At the r2SCAN level, B3 zinc(II) oxide (under biaxial strain of -1.6% in the (110) plane) shows a calculated band gap of 1.11 eV. Experimentally, unstrained ZnO (zinc blende, F-43m) has a band gap of 3.27 eV.

According to WC, barium metagermanate (No. 148) has a calculated band gap of 3.38 eV.

At the HSE06 level, AgTi (P-6m2) shows a calculated band gap of 0.00 eV.

According to r2SCAN, Ir4NbV3 (I4/mmm) has a calculated band gap of 0.00 eV.

At the PBEsol level, V4Cr3Fe (C2) shows a calculated band gap of 0.00 eV.

At the PBEsol level, Lu₂MnNi₃Ge₄ (No. 21) shows a calculated band gap of 0.00 eV.

According to r2SCAN, La4Au3Li (P4/mmm) has a calculated band gap of 0.00 eV.

According to HISS, Na2Ga2O2SSe (Pm) (+2% biaxial strain in the (001) plane, other dimensions held) has a calculated band gap of 3.98 eV.

According to PBE0, KLa2NbO6 (C2/m) has a calculated band gap of 6.05 eV.

At the GW (G₀W₀@PBE) level, Li₂GeN₂ (No. 139) shows a calculated band gap of 2.63 eV.

According to HSE06, Si2N2O (Cmc21) (-4.5% biaxial strain in the (010) plane, other dimensions held) has a calculated band gap of 7.44 eV.

At the PBEsol level, N₂H₈AtCl (No. 216) (under 6 GPa pressure) shows a calculated band gap of 4.21 eV.

According to PBEsol+DMFT, MnGa₄ (No. 229) (under biaxial strain of +1% in the (111) plane) has a calculated band gap of 0.00 eV. As measured, unstrained MnGa4 (Im-3m) has a band gap of 0 eV (a metal, no gap).

At the HSE06 level, SrPbMo₂O₈ (No. 82) shows a calculated band gap of 4.16 eV.

At the HSE06+D3(BJ) level, Sb₂S₂Te (No. 166) shows a calculated band gap of 1.11 eV.

According to GW (G₀W₀@HSE06), ordered In₁.₅Al₀.₅O₃ (No. 187) (under uniaxial strain of +1.6% in the [112̄0] direction) has a calculated band gap of 3.30 eV.

At the HISS level, Ba₄BiSb₃O₁₀ (No. 1) shows a calculated band gap of 3.12 eV.

According to HSE06, C11b Cr₂Al (No. 139) (under uniaxial strain of -1% in the [100] direction) has a calculated band gap of 0.00 eV.

According to HISS, Nb₂CrMn (No. 225) (under uniaxial strain of +2% in the [001] direction) has a calculated band gap of 0.00 eV.

According to HSE06, ordered Sr₀.₈Ba₀.₂Te (No. 139) has a calculated band gap of 2.39 eV.

According to DD-RSH-CAM, Al₂BP₃ (No. 119) (strained +6.75% in shear between [110] and [001]) has a calculated band gap of 1.31 eV.

According to PBEsol, BeZn₂Se₂Te (No. 156) has a calculated band gap of 1.33 eV.

At the LDA level, Sc₂AlN₃ (No. 71) shows a calculated band gap of 0.34 eV.

At the PBEsol+SOC level, ZrV₃In₂C₂ (No. 156) shows a calculated band gap of 0.00 eV.